Formula, Space group, System, Functional, Remark, Result, experiment
ZrS2, "P4_2/nmc, #137", -, r2SCAN, -, calculated band gap Eg 1.14 eV, "ZrS2 (1T octahedral layered, P-3m1): band gap = 1.68 eV"
antimonselite (Sb2Se3), -, +3% biaxial strain in the (100) plane, PBE+D3(BJ), -, average volume per atom 27.3 A^3/atom, unstrained Sb2Se3 (Pnma): volume = 26.92 Å³/atom (diffraction)
H2CdTiO4, "Pm, #6", -, MACE-MPA-0 (machine-learned potential), -, Hill shear modulus 48.05 GPa; modulus of elasticity (Hill average) 123.1 GPa, -
Cr2CaPAs, "I4mm, #107", -, MACE-MPA-0 (machine-learned potential), doubtful: it relaxed to a cell whose proportions differ from the given one's by over 8%, average volume per atom 17.4 A^3/atom, -
MnPt6Ni5, P4/mmm, +1% biaxial strain in the (001) plane, PBE, -, magnetic moment per atom 0.80 μ_B/atom, -
CdScS2Cl, P2/m, on the lattice of CdGaS2Cl, r2SCAN, -, average distance from each atom to its closest neighbor 2.537 Å; average Sc-site bond length (4 nearest neighbors) 2.472 Å, -
NbC, "P6_3/mmc, #194", on the lattice of NbN, PBEsol, -, D(E) averaged from about 0.2 eV below to about 0.2 eV above EF 0.528 states/eV per atom, -
ZrNi2SrO6, "P4/mmm, #123", at 12 GPa, PW91+U, -, D(E) averaged from about 0.2 eV below to about 0.2 eV above EF 0.241 states/eV per atom, -
CoNa2RbO3, "Pmmn, #59", -, r2SCAN, -, maximum spin magnetic moment on a single atom 2.790 μB, -
Hf4ZrC5, R-3m, +2% biaxial strain in the (0001) plane, PBE, -, D(E) averaged from about 0.2 eV below to about 0.2 eV above EF 0.145 states/eV per atom; E(ε) − E(0) 15.75 meV atom⁻¹; mean in-plane stress σ∥ (positive = tensile) 9.682 GPa, -
In3B5N8, "P3m1, #156", -, r2SCAN+D3(BJ)+SOC, -, D(E) averaged from about 0.4 eV below to about 0.4 eV above EF 0.238 states/eV per atom, -
ordered Ba0.5Sr0.5ZrTe3, "P-6m2, #187", -, SevenNet-0 (machine-learned potential), -, formation energy -1.18 eV atom⁻¹, -
Ge2MoCrTe6, -, "sheet, +1% uniaxial strain in its plane, at right angles to a shortest lattice vector", PBE, -, average distance from each atom to its closest neighbor 2.624 Å; vertical distance between the top and bottom atoms 3.468 Å; shortest bond length from Cr to its first coordination sphere 2.782 Å; maximum first-shell bond length around chromium 2.790 Å; in-plane transverse strain -0.237 %, -
Al3LuO6, "R3, #146", -, PBEsol, -, me* 0.39 m_0, -
GaCo2Ti, "P4/mmm, #123", -, PBEsol, -, average volume per atom 11.9 A^3/atom, GaCo2Ti (Fm-3m): volume = 12.47 Å³/atom (diffraction)
Ag7Li, "Fm-3m, #225", -, PBEsol, -, incompressibility 101 GPa, -
AuIn2Sb, "F-43m, #216", -, r2SCAN, -, formation energy 0.10 eV atom⁻¹, -
Sc2CaSi2O8, "P-3c1, #165", -, PBE, -, length of lattice vector a 5.370 Å; unit-cell edge length c 15.47 Å; mass density 2.701 g/cc; average distance from each atom to its closest neighbor 1.746 Å; shortest bond length from Ca to its first coordination sphere 2.436 Å; maximum first-shell bond length around calcium 2.436 Å, -
NiO2, -, 2D form, WC, -, ionization potential (IP) 8.12 eV, -
zincblende Si0.5Ge0.5, -, -, r2SCAN+rVV10, -, calculated min. direct gap 2.188 eV, -
NbO2, "I4_1/a, #88", -, PBEsol, -, average volume per atom 11.5 A^3/atom, -
ZnTe, P6422, -, LDA, without LO-TO splitting, highest optical phonon frequency at Γ 207 1/cm, "ZnTe (zinc blende, F-43m): highest zone-centre phonon = 177 cm⁻¹ (single crystal, 300 K, off-resonance Raman)"
LiSbSe2, Cmme, -, r2SCAN+rVV10, doubtful: it includes the strain energy of another functional's geometry, energy relative to the ordered I41/amd structure 15.63 meV atom⁻¹, -
NiPtSi2, "Pmn2_1, #31", +3% biaxial strain in the (010) plane, PBEsol, -, average volume per atom 13.9 A^3/atom, -
NbRuBa2O6, "P4/mmm, #123", at 7.5 GPa, PBEsol+U, -, maximum spin magnetic moment on a single atom 0.748 μB, -
Ba3ZnP2Se, P4/mmm, -, MACE-MPA-0 (machine-learned potential), -, incompressibility 39 GPa, -
GeBi2STe3, -, "sheet, +4.5% uniaxial strain in its plane, at right angles to a shortest lattice vector, other dimensions held", LDA, -, average distance from each atom to its closest neighbor 2.894 Å; vertical distance between the top and bottom atoms 10.26 Å; shortest bond length from Ge to its first coordination sphere 2.790 Å; maximum first-shell bond length around germanium 3.052 Å, -
MoSeS, P-3m1, -1.5% uniaxial strain along [11-20], HSE06@PBE, -, calculated band gap Eg 1.19 eV, "MoSeS (P3m1): optical gap = 1.68 eV (film, 1 layer, photoluminescence)"
AlGaScY2N5, "Cm, #8", +0.75% uniaxial strain along [100], PET-OMAD-S (machine-learned potential), -, average volume per atom 11.7 A^3/atom, -
Au, -, -, PBE, -, D(E) averaged from about 0.2 eV below to about 0.2 eV above EF 0.294 states/eV per atom; mean magnitude of the group velocity on the Fermi surface 13.23 10⁵ m/s; Hill shear modulus 19.24 GPa; modulus of elasticity (Hill average) 55.17 GPa; elastic tensor component C11 153.5 GPa; elastic tensor component C12 131.2 GPa, "shear modulus = 28 GPa (hard), Young's modulus = 79 GPa, C11 = 186 GPa (single crystal, 298 K, adiabatic), C12 = 161 GPa"
ordered Ge0.25Si0.75, "Fmm2, #42", -, SevenNet-l3i5 (machine-learned potential), without LO-TO splitting, highest optical phonon frequency at Γ 430 1/cm, "Ge0.25Si0.75 (diamond-type random alloy, Fd-3m): highest zone-centre phonon = 502 cm⁻¹ (film, 300 K, Raman scattering)"
hexagonal La2O3, P-3m1, -2.4% biaxial strain in the (0001) plane, PBEsol, -, lattice strain Δd/d0 of the (0001) planes 3.106 %, -